According to DFT-PBEsol, PbSr (space group Cmcm) (+1% uniaxial deformation along [100]) has a N(E) within ~0.2 eV of E_F of 0.439 states/eV per atom, a mean carrier speed at the Fermi energy of 4.415 10⁵ m/s, an elastic strain energy of 0.459 meV per atom and a uniaxial stress (+ tensile, − compressive) of 0.488 GPa.
At the HSE06@PBE level, CdZnS2 (space group P3m1) (-3.6% uniaxial strain along [1-100], other dimensions held) shows a calculated minimum direct band gap of 2.436 eV.
At the vdW-DF2 level, B2NP (space group P-6m2) shows a K_0 of 80 GPa.
According to PET-OMat-S (machine-learned potential), Rb4Au6S5 (space group P31m) has a K_0 of 10 GPa.
At the SevenNet-0 (machine-learned potential) level, ordered In0.5Al1.5O3 (space group Cm) shows a K_0 of 154 GPa.
At the PBE+D3(BJ) level, Al4PAs3 (space group Cm) shows a V/N of 22.1 Å3/atom.
When Ti (P6/mmm) is measured, the bulk modulus is 107 GPa (equation of state from high pressure-temperature diffraction). At the DFT-PBEsol level, Ti (space group P6/mmm) shows a K_0 of 120 GPa.
When Fe (Im-3m) is measured, the volume is 11.70 Å³/atom (8 K, diffraction). According to DFT (LDA), Fe (space group Im-3m) (spins ferromagnetic) has a V/N of 10.4 Å3/atom.
According to MS2, Ni2HfSrSb2 (space group R3m) (remark: doubtful: it includes the strain energy of another functional's geometry) has a ΔH_f of -0.64 eV per atom.
At the PET-MAD-S 1.6 (machine-learned potential) level, SrLi4Se2Br2 (space group P4/mmm) shows a K_0 of 25 GPa.
According to PET-MAD-S 1.6 (machine-learned potential), Pd2Rh (space group C2/m) (-1.5% uniaxial deformation along [100]) has a V/N of 14.4 Å3/atom.
According to DFT-PBEsol, FeMg2TaO6 (space group Fm-3m) has a V/N of 10.9 Å3/atom.
At the DFT-PBE level, Al4Ni4CoMn (space group P4mm) ((001)-plane biaxial strain: +3%, cell clamped out of plane) shows an average nearest-neighbor distance of 2.541 Å, a minimum distance from Mn to its nearest neighbors of 2.530 Å and a distance from manganese to the furthest atom in its first coordination sphere of 2.985 Å.
At the vdW-DF2 level, CrK3F7 (space group P4/mbm) (FM) shows a ΔH_f of -3.12 eV per atom.
According to PET-OMat-S (machine-learned potential), AlCoMoTi (space group Pmmm) ((010) biaxial strain, ε = -3%) has an elastic strain energy of 22.06 meV per atom and a mean in-plane normal stress in the tension-positive convention of -8.581 GPa.
At the DFT-r2SCAN level, NbP (space group Pnma) (remark: doubtful: it includes the strain energy of another functional's geometry) shows a ΔH_f of -0.95 eV per atom.